Computed values

hybrid DFT (HSE06) gives Ga3AlN4 (P-43m) (under biaxial strain of +0.8% in the (001) plane) a theoretical direct band gap of 3.527 eV. In experiments on Ga3AlN4 (alloy, P63mc), the band gap is 3.95 eV (film, 106 nm, 300 K, spectroscopic ellipsometry).
DFT (r2SCAN) gives CuPS (Pnma) a lattice parameter a of 11.08 Å, a b-axis lattice constant of 3.548 Å, a c of 5.282 Å, a crystallographic density D_x of 4.050 g/cm3 and a mean NN distance of 2.144 Å.
AM05 gives Sr2CdO3 (I4/mmm) (pressure: 16 GPa) a mean atomic volume of 13.9 Å3/atom.
hybrid DFT (HSE06) predicts that ZrRhPdAu (Pmmm) has a bulk elastic modulus of 197 GPa.
HSEsol+SOC gives BaCaAs2 (P-6m2) a theoretical direct band gap of 1.057 eV and a hole effective mass (harmonic mean over directions) of 0.581 m₀.
OFR2 gives TaPd2In (P4/mmm) an E_f of -0.36 eV/atom.
DFT (PBEsol) predicts that TaIr (P4/mmm) (remark: without LO-TO splitting) has an ω_max(Γ) of 179 cm⁻¹.
DFT (r2SCAN) predicts that NaLiSnO3 (C2) has a mean atomic volume of 13.4 Å3/atom.
MACE-MPA-0 (machine-learned potential) predicts that FeCo2Al4 (I4/mmm) has a lowest zone-centre optic mode frequency (negative when imaginary) of 88.41 cm⁻¹.
MACE-MPA-0 (machine-learned potential) predicts that MnCu5 (Cmmm) has a lowest zone-centre optic mode frequency (negative when imaginary) of 139.2 cm⁻¹.
hybrid DFT (HSE06) predicts that CaVO2 (R-3m) (remark: not the ground state) has a lowest zone-centre optic mode frequency (negative when imaginary) of 208.7 cm⁻¹.
DFT (LDA) gives Y2NiCu (Amm2) a mean atomic volume of 19.2 Å3/atom.
PET-OMAD-S (machine-learned potential) predicts that Ca2CrMoO8 (I-4m2) has a G_H of 29.27 GPa, a VRH Young's modulus of 77.67 GPa, an ω_max(Γ) of the simulation cell of 926.2 cm⁻¹, a ΔH_mix relative to CaCrO4 (I41/amd) and CaMoO4 (I41/amd) of 1.216 meV per atom, an isotropic Poisson ratio (VRH) of 0.327 and a longitudinal sound speed in the polycrystalline material of 5.712 km s⁻¹.
DFT (PBEsol) gives Fr2LuAgBr6 (Fm-3m) a static dielectric constant κ of 10.5.
rVV10 gives ZrSnPtSe6 (Cm) (remark: without LO-TO splitting) an ω_max(Γ) of 251 cm⁻¹.
rVV10 gives PtCuAl2 (I4/mmm) (remark: without LO-TO splitting) an ω_max(Γ) of 278 cm⁻¹.
GFN1-xTB (tight binding) gives AlB4N5 (I-4) (under biaxial strain of +4.5% in the (001) plane) a theoretical energy band gap of 4.17 eV.
DFT (PBEsol) predicts that Ba4BiTe2Br (I4/mmm) has a lowest zone-centre optic mode frequency (negative when imaginary) of 38.57 cm⁻¹.
MS0 gives PbGeSiN4 (Imma) a hole effective mass (harmonic mean over directions) of 0.588 m₀.
r²SCAN+D4 gives In6As5N (P31m) (under biaxial strain of +0.5% in the (10-10) plane) a mean atomic volume of 25.7 Å3/atom.
DFT (PBEsol) gives MoW3O12 (Pm) (+1.6% biaxial strain in the (001) plane) (remark: without LO-TO splitting) an ω_max(Γ) of 1006 cm⁻¹.
DFT (r2SCAN) gives Sc2PdAuAg2 (Amm2) a mean atomic volume of 18.0 Å3/atom.
DFT (PBEsol) gives wurtzite MgTe (P63mc) (-1.5% biaxial strain in the (0001) plane) an E_strain of 2.793 meV per atom and an average in-plane stress (σ_xx + σ_yy)/2 (tensile > 0) of -0.907 GPa.
DFT (PBEsol) predicts that HgBiAs (R3m) has a bulk elastic modulus of 25 GPa.
DFT (PBEsol) predicts that Hg2SnSiP4 (I-4) (remark: doubtful) has an orientation-averaged phonon thermal conductivity at 300 K of 2.929 W/mK, a lattice thermal conductivity κ_L along c at 300 K of 2.528 W/mK and a mean κ_lat of the monoisotopic crystal at T = 300 K of 2.962 W/mK.
DFT (r2SCAN) predicts that CaYPt4Ga2 (P-6m2) has a mean atomic volume of 18.9 Å3/atom.
BEEF-vdW predicts that TiTa3Zr2N6 (R32) has an E_f of -1.30 eV/atom.
DFT (r2SCAN) predicts that BaAlZn2 (Fm-3m) has a mean magnitude of the group velocity on the Fermi surface of 9.368 10⁵ m/s, a polarization-averaged intraband plasma energy of 6.086 eV and a direction-averaged ρλ of 12.22 10⁻¹⁶ Ω m².
SevenNet-0 (machine-learned potential) predicts that RhPdAg4 (Pmmm) has an E_f of 0.10 eV/atom.
DFT (PBEsol) gives Cs2ZnCl4 (I4/mmm) an E_f of -1.70 eV/atom. Experiment gives Cs2ZnCl4 (Pnma) a formation enthalpy of -1340.5 kJ/mol, or -1.9847 eV/atom (298.2 K, solution calorimetry).
DFT (r2SCAN) gives LaSF (R-3m) an E_f of -3.38 eV/atom.
DFT (r2SCAN) gives Nb2TiSiC4 (P3m1) (+1.5% [1-100]/[0001] shear strain) (remark: without LO-TO splitting) an ω_max(Γ) of 733 cm⁻¹.